MACE-MPA-0 (machine-learned potential) predicts that reidite-type hafnium orthosilicate (-1.2% biaxial strain in the (110) plane) has an atomic volume of 9.8 Å3/atom. In the lab, unstrained HfSiO4 (I41/amd) shows a volume of 10.73 Å³/atom (diffraction).

HSE06 hybrid DFT gives K2GaCoO4 (Pm) (on the lattice of K2AuCoO4) a calculated band gap of 3.80 eV.

vdW-DF-cx predicts that PtCuGa4 intermetallic (P4/mmm) has a density of states N(E) averaged over approximately E_F ± 0.2 eV of 0.315 states/eV per atom.

MS0 gives fcc gold (+0.75% uniaxial strain along [111]) a density of states N(E) averaged over approximately E_F ± 0.2 eV of 0.281 states/eV per atom, a mean Fermi speed of 13.52 10⁵ m/s, a Drude plasma energy ħω_p averaged over directions of 9.045 eV, a basal-plane Drude plasma energy ħω_p of 9.079 eV, a Drude plasma energy ħω_p along the c axis of 8.978 eV and a product of resistivity and electron mean free path, averaged over directions of 8.274 10⁻¹⁶ Ω m². Experiment gives unstrained Au (Fm-3m) a plasma energy of 9.03 eV (Drude fit by eye to infrared optical constants), a plasma energy of 8.6 eV (Drude fit to optical data) and a plasma energy of 8.89 eV (Drude fit to optical data).

PET-OMat-S (machine-learned potential) gives Ag3NbS3Se (R3m) an elastic tensor component C44 of 16.54 GPa, a Voigt-Reuss-Hill Poisson ratio ν_VRH of 0.284, a polycrystalline P-wave velocity of 3.038 km/s, a S-wave velocity of the polycrystalline material of 1.669 km/s and a θ_D^el of 181.2 K.

r2SCAN meta-GGA predicts that Hf3SSe2Te3 (P3m1) (-1.5% biaxial strain in the (0001) plane) has a density of states N(E) averaged over approximately E_F ± 0.2 eV of 0.160 states/eV per atom.

r2SCAN meta-GGA gives Ti2Ta2Ru intermetallic (I4/mmm) a lowest zone-centre optic mode frequency (negative when imaginary) of 90.49 cm⁻¹.

PET-OMat-S (machine-learned potential) gives copper tantalum telluride (P-43m) an average lattice thermal conductivity at 300 K of 3.696 W m⁻¹ K⁻¹ and a κ_l,avg (300 K, no isotope scattering) of 3.736 W m⁻¹ K⁻¹.